Calculated properties

We ran GGA-PBEsol on Ag2ZnSiSSe3 (space group Cm) and found that its volume is 22.6 Å³ per atom.
We ran r²SCAN on MgHg3SeTe3 (space group R3m) (under biaxial strain of +1.6% in the (0001) plane) and found that its volume is 34.2 Å³ per atom.
When Mn2RhIn (space group F-43m) is calculated with AM05 (remark: not the ground state), the volume is 15.0 Å³ per atom.
When Ba3Mg2CdO6 (space group C2) is calculated with HSE, the volume is 17.7 Å³ per atom.
When SnPdTe3S (space group Cm) is calculated with rVV10, the volume is 26.8 Å³ per atom.
When rock-salt VC (space group Fm-3m) is calculated with HSE, the volume is 8.7 Å³ per atom. Experiment gives it a volume of 9.14 Å³/atom (diffraction).
We ran MACE-MPA-0+D3(BJ) (machine-learned potential) on LiYS2 (space group R-3m) and found that its volume is 19.4 Å³ per atom.
We ran r²SCAN on MgCd3Hg2S6 (space group P3m1) and found that its volume is 25.2 Å³ per atom.
When ZrW2N3 (space group Cm) is calculated with SevenNet-0 (machine-learned potential) (remark: doubtful: it relaxed to a cell whose proportions differ from the given one's by over 8%), the volume is 11.3 Å³ per atom.
When MoCuAl (space group P4/nmm) is calculated with OFR2, the volume is 13.9 Å³ per atom.
We ran r²SCAN on Sc2CSb (space group P63/mmc) and found that its volume is 18.0 Å³ per atom.
When B20 NiSi (+2.4% [001] uniaxial strain) is calculated with vdW-DF2, the volume is 12.5 Å³ per atom. Experiment gives unstrained NiSi (Pnma) a volume of 12.09 Å³/atom (diffraction).
When Ti2CSi (space group P63/mmc) (+1.5% biaxial strain in the (0001) plane) is calculated with SCAN, the volume is 13.1 Å³ per atom.
We ran GFN1-xTB (tight binding) on Ga2Al2BAs5 (space group R3m) (+1.5% biaxial strain in the (10-10) plane) and found that its volume is 21.2 Å³ per atom.
When Ru2C (space group Pnnm) is calculated with r2SCAN+rVV10, the volume is 11.2 Å³ per atom.
When Ge3S4Se2 (space group P3m1) is calculated with r2SCAN+D3(BJ), the volume is 20.8 Å³ per atom.
When LaCoAl5 (space group P4/mmm) (at a pressure of 1.5 GPa) is calculated with MACE-MPA-0 (machine-learned potential), the volume is 18.1 Å³ per atom.
We ran HSE on ScPtP (space group P-6m2) and found that its volume is 16.9 Å³ per atom.
We ran SevenNet-0 (machine-learned potential) on Na2AlH5 (space group P4/mmm) and found that its volume is 12.0 Å³ per atom.
When Bi2GeO5 (space group Cmc21) is calculated with GGA-PBEsol, the volume is 14.4 Å³ per atom. Experiment gives Bi2GeO5 (Cmc21) a volume of 14.46 Å³/atom (diffraction).
When SnS2 (space group I4/mcm) is calculated with HSE, the volume is 22.5 Å³ per atom.
We ran CAM-B3LYP on PbSnSSe (space group R3m) (at a pressure of 2 GPa) (remark: doubtful: the cell's symmetry or starting geometry may have kept it from a lower structure) and found that its volume is 27.0 Å³ per atom.
We ran r²SCAN on CaIn2Te4 (space group Cccm) and found that its volume is 34.9 Å³ per atom.
We ran r2SCAN+SOC on AuGaTe2 (space group I-42d) and found that its volume is 30.0 Å³ per atom.